Computed values

Formula  Symmetry  Case  Functional  Remark  Result  expt.
In5Ga2N7  R3m  -  GGA-PBEsol  -  elastic constant C44 49.76 GPa; Poisson's ratio (Hill average) 0.320; Vickers hardness (empirical estimate) 8.945 GPa; longitudinal speed of sound in a polycrystal 5.768 km/s; transverse speed of sound in a polycrystal 2.967 km/s; elastic Debye temperature 407.5 K  -
Ge3N4  I-43d  -  r²SCAN+D3(BJ)  -  highest zone-centre vibration of the computed cell 865.3 cm⁻¹  -
CaYPtGa  Amm2  -  HSE06  -  lowest optical phonon at the zone centre (negative if imaginary) 90.96 cm⁻¹  -
K2ZnGeCl6  R3  -  PET-OMAD-S (machine-learned potential)  -  volume 30.6 Å³/atom  -
ordered In0.6Ga0.4As  R3m  +1.5% isotropic strain within the (0001) plane  GGA-PBEsol  without LO-TO splitting  highest zone-center phonon frequency 249 cm-1  unstrained In0.6Ga0.4As (alloy, F-43m): highest zone-centre phonon = 255 cm⁻¹ (far-infrared reflectivity)
FeC2N2S2  C2/m  uniaxial strain ∥ [100]: +0.75%  rVV10  not the ground state  density of states within about 0.2 eV of the Fermi level 0.400 states/eV per atom; spin polarisation near the Fermi level -93.34 %; largest spin moment on one atom 3.241 μB; energy relative to the unstrained cell 0.314 meV/atom; uniaxial stress, positive in tension 0.789 GPa  unstrained FeC2N2S2 (C2/m): ordered moment = 4.95 μB (for Fe, 10 K, neutron powder diffraction)
BaHfAs2O8  C2/m  -  r²SCAN  without LO-TO splitting  highest zone-center phonon frequency 960 cm-1  -
NaHg2GaS4  I-42m  same cell size and shape as AgHg2GaS4  GGA-PBEsol  -  lowest optical phonon at the zone centre (negative if imaginary) 18.80 cm⁻¹  -
HfAg5  P4/mmm  -  SCAN+rVV10  -  theoretical band gap 0.00 eV  -
ordered In0.5AlGa0.5NSb  Pm  -  PET-OMAD-S (machine-learned potential)  without LO-TO splitting  highest zone-center phonon frequency 719 cm-1  -
c-Zr3N4  I-43d  -0.5% biaxial strain in the (110) plane  GGA-PBEsol  without LO-TO splitting  highest zone-center phonon frequency 656 cm-1  -
ordered Cd0.8Zn0.2S0.2Te0.8  R3m  -1.5% isotropic strain within the (11-20) plane  r²SCAN  without LO-TO splitting  highest zone-center phonon frequency 276 cm-1  -
ordered Si0.5Ge0.5  I2_12_12_1  -  HSE06  -  theoretical smallest direct gap 1.240 eV  -
InAlS3  R3m  +0.75% isotropic strain within the (0001) plane  r²SCAN+D3(BJ)  -  strain normal to the (0001) plane -0.663 %  -
BaSeO4 (barium selenate)  I4_1/amd  -  HISS+SOC  -  theoretical band gap 7.01 eV  -
CaSbO2Cl  P2_1/m  +1% isotropic strain within the (001) plane  G0W0+BSE  -  binding energy of the lowest direct exciton 0.820 eV; energy of the lowest bright exciton 5.254 eV; refractive index at 589 nm with excitons 2.020  -
MnCoPtNi  Pmmm  -1.5% isotropic strain within the (001) plane  LDA  -  density of states within about 0.2 eV of the Fermi level 1.430 states/eV per atom; mean Fermi velocity 2.328 10⁵ m/s; spin polarisation near the Fermi level 12.85 %; largest spin moment on one atom 3.036 μB  -
ordered MgS0.5Te0.5  P3m1  uniaxial strain ∥ [0001]: -2%  sX-LDA  -  theoretical band gap 2.10 eV  -
Nb2IrPd  P4/mmm  -  GGA-PBEsol  -  density of states within about 0.2 eV of the Fermi level 0.773 states/eV per atom; mean Fermi velocity 5.029 10⁵ m/s; shear modulus (Hill average) 104.3 GPa; Young's modulus (Hill average) 273.3 GPa; elastic constant C11 432.4 GPa; elastic constant C12 115.9 GPa  -
Cs2RbTlPd2S4  Cm  strained +3.38% in shear between [001] and [010]  r²SCAN  without LO-TO splitting  highest zone-center phonon frequency 318 cm-1  -
Nb2MoPt  Fm-3m  -  HSE06  -  density of states within about 0.2 eV of the Fermi level 1.022 states/eV per atom; mean Fermi velocity 3.922 10⁵ m/s; shear modulus (Hill average) 65.48 GPa; Young's modulus (Hill average) 180.0 GPa; elastic constant C11 288.2 GPa; elastic constant C12 214.4 GPa  -
NaMgTlF4  I4mm  -  RPA@r²SCAN  -  formation energy -2.96 eV/atom  -
HfRu2B2  I4/mmm  at 4 gigapascals  PET-MAD-S 1.6 (machine-learned potential)  -  lowest optical phonon at the zone centre (negative if imaginary) 111.2 cm⁻¹  -
w-boron arsenide  -  uniaxial strain ∥ [0001]: -1.5%  WC  -  theoretical smallest direct gap 1.986 eV  unstrained BAs (zinc blende, F-43m): smallest direct gap = 4.12 eV (300 K, spectroscopic ellipsometry)
ZnScAlSe3Te  P1  on the lattice of ZnGaAlSe3Te  r²SCAN  without LO-TO splitting  highest zone-center phonon frequency 364 cm-1  -
SrRuRhAs2  I-4m2  -  PET-MAD-S 1.6 (machine-learned potential)  -  elastic constant C44 15.37 GPa; Poisson's ratio (Hill average) 0.314; longitudinal speed of sound in a polycrystal 4.101 km/s; transverse speed of sound in a polycrystal 2.136 km/s; elastic Debye temperature 261.6 K  -
ordered CuInTe1.5S0.5  C2  -  r²SCAN  -  bulk modulus 54 GPa  -
fluorite calcium fluoride  -  -  r²SCAN+D3(BJ)  -  theoretical smallest direct gap 8.357 eV  smallest direct gap = 12.1 eV (far-UV reflectance)
Al3Rh3Ni2PdZn3  Imm2  -  GGA-PBEsol  -  density of states within about 0.4 eV of the Fermi level 0.402 states/eV per atom; highest zone-centre vibration of the computed cell 322.9 cm⁻¹  -
CsMgAgSe2  Cmme  -  r²SCAN  -  static dielectric constant 8.8  -
rock-salt indium phosphide  -  -  SG4  -  theoretical band gap 0.00 eV  InP (F-43m): band gap = 1.42 eV
TiSb2 (titanium diantimonide)  I4/mmm  -  PET-OMat-S (machine-learned potential)  -  volume 21.6 Å³/atom  TiSb2 (I4/mcm): volume = 21.51 Å³/atom (293 K, diffraction)